First-principles data

crystal & symmetry & case & functional & remark & result & lab value \\
\hline
Bi4Sn4Rb3Cs & Cm, no. 8 & - & PET-OMat-S+D3(BJ) (machine-learned potential) & - & v_t (polycrystal) 1.302 km/s; Debye temperature from elastic wave velocities 125.5 K & - \\
PtNbSi & Pnma, no. 62 & Ir on the Pt site (Ir_Pt), 1 out of 8 & TM & - & DOS near E_F (about ±0.4 eV) 0.538 states/eV per atom & - \\
Mg2Ca7SN5 & P1, no. 1 & intermediate defect pair & MACE-MPA-0+D3(BJ) (machine-learned potential) & doubtful: it relaxed to a cell whose proportions differ from the given one's by over 8% & binding energy E_b of the defect pair (negative for attraction) 0.794 eV & - \\
trirutile zinc tantalate & - & (100) slab, 4.7 Å thin film & HSE & - & electron affinity (EA) 3.65 eV & - \\
Zr2Si & I4/mcm & Mo substituting for Si, 1 in 8 & r²SCAN-L & - & DOS near E_F (about ±0.4 eV) 0.762 states/eV per atom & - \\
elemental iron & Fm-3m, no. 225 & (001) slab, 10.2 Å thin film & PET-OMat-S (machine-learned potential) & - & surface energy 2.54 J m-2 & Fe (Im-3m): mean surface energy 2.1 J/m² (generally measured just below the melting point) \\
Mg15Sb & P-6m2, no. 187 & neutral Sb antisite on the Mg site (Sb_Mg) (site 2 of 5), 48-atom supercell & r²SCAN & - & average outward displacement of the defect's nearest neighbors 0.019 angstrom; maximum host-atom displacement 0.051 angstrom & - \\
Zn6S4SeTe & Cm, no. 8 & neutral native Se interstitial (Se_i), 36-atom supercell, elemental reference states & HSE & doubtful: it includes the strain energy of another functional's geometry & energy of formation 2.50 eV & - \\
Mg2CdHgSe4 & P3m1 & Al substituting for Cd, 1 in 4 & r²SCAN & doubtful & substitutional energy 0.39 eV & - \\
HfY2P3 & I4/mmm, no. 139 & (001) slab, 16.3 Å thin film & HSE & - & DOS near E_F (about ±0.2 eV) 0.249 states/eV per atom & - \\
MgAuIn & F-43m & Cd substituting for In, 1 in 16 & HSE & doubtful & substitutional energy 0.27 eV & - \\
LuCsTe2 & P6_3/mmc, no. 194 & (11-20) slab, 4.4 Å thin film & r²SCAN & - & electron affinity (EA) 2.40 eV & - \\
CaCu2GeS4 & I-42m & P substituting for S, 1 in 16 & HSE & - & calculated maximum gap around the Fermi energy 1.425 eV; calculated energy of the lowest unoccupied state relative to the highest occupied state 0.703 eV; total magnetization of the cell 1 μ_B; largest atomic spin magnetic moment 0.226 μ_B & - \\
LiO2Cl & P42/ncm & sheet, 2 layers & rev-vdW-DF2 & - & electron affinity (EA) 2.50 eV & - \\
Al6Au2Pd & C2/m, no. 12 & neutral Au monovacancy (V_Au), 45-atom supercell, elemental reference states & GGA-PBEsol & - & energy of formation 2.67 eV & - \\
Zn2Al7 & P-31m & (10-10) surface, 16.9 Å film & r²SCAN+D3(BJ) & - & surface energy 1.22 J m-2 & - \\
gadolinium disulfide & P2_1/c, no. 14 & (001) slab, 15.5 Å thin film & HSE & - & largest atomic spin magnetic moment 7.014 μ_B & - \\
AlMo2Ti2C3 & P3m1, no. 156 & N on the C site (N_C) (site 6 of 6), doped with 16.7% nitrogen & r²SCAN-L & - & DOS near E_F (about ±0.4 eV) 0.475 states/eV per atom & - \\
Ca2SnS4 & Ama2 & neutral Sn vacancy, 28-atom cell, from the pure elements & PET-OMat-S (machine-learned potential) & - & energy of formation 3.07 eV & - \\
In9Ir2Sr & P6/mmm, no. 191 & neutral Ir monovacancy (V_Ir), 36-atom supercell, elemental reference states & MACE-MPA-0 (machine-learned potential) & - & energy of formation 0.85 eV & - \\
stibnite diantimony trisulfide & Pnma, no. 62 & As on the Sb site (As_Sb) (3-fold site), 1 out of 16 & HSE06+D3(BJ) & - & calculated maximum gap around the Fermi energy 1.663 eV; calculated energy of the lowest unoccupied state relative to the highest occupied state 1.663 eV & undoped Sb2S3 (orthorhombic stibnite, Pnma): band gap 1.7 eV (single crystal, optical absorption) \\
Ti3Se & I-4, no. 82 & - & r²SCAN & - & volume per atom 16.2 Å^3/atom & - \\
CoTi6Se2 & P-62m, no. 189 & (10-10) slab, 5.9 Å thin film & r²SCAN & - & DOS near E_F (about ±0.2 eV) 1.373 states/eV per atom & - \\
Ni2PdIrSi2 & P4mm, no. 99 & - & r²SCAN & - & volume per atom 12.3 Å^3/atom & - \\
Si2GeO6 & C2, no. 5 & - & MVS & - & calculated bandgap 6.06 eV & - \\
InZnTi4N2 & P-6m2, no. 187 & - & DFT-LDA & - & DOS near E_F (about ±0.4 eV) 0.489 states/eV per atom & - \\
Zn5Be2S4Se3 & R3m, no. 160 & neutral Zn monovacancy (V_Zn) (site 4 of 5), 56-atom supercell, elemental reference states & r²SCAN & doubtful & energy of formation 3.36 eV & - \\
NaCsSb & I4/mmm, no. 139 & (100) slab, 5.5 Å thin film & PET-MAD-S 1.6 (machine-learned potential) & - & surface energy 0.28 J m-2 & - \\
Al6MnTa6 & R-3m, no. 166 & vanadium on the Ta site (14-fold site), 1 out of 24 & PET-OMat-S (machine-learned potential) & not the ground state & substitutional energy 0.10 eV & - \\
Cu4Sc2Lu2O4SeS3 & I4mm, no. 107 & - & SevenNet-0 (machine-learned potential) & doubtful: the cell and its end members may not have kept one structure & ΔH_mix relative to LuScCu2O2Se2 (P4mm) and LuScCu2O2S2 (P4mm) 2.078 meV atom⁻¹ & - \\
MoMnP2 & P6_3/mmc, no. 194 & neutral Mo monovacancy (V_Mo), 32-atom supercell, elemental reference states & PET-OMat-S (machine-learned potential) & - & energy of formation 2.58 eV & - \\
W7Nb & P4/mmm, no. 123 & Ti on the W site (Ti_W) (site 4 of 4), 1 out of 28 & HSE & - & DOS near E_F (about ±0.4 eV) 0.321 states/eV per atom & - \\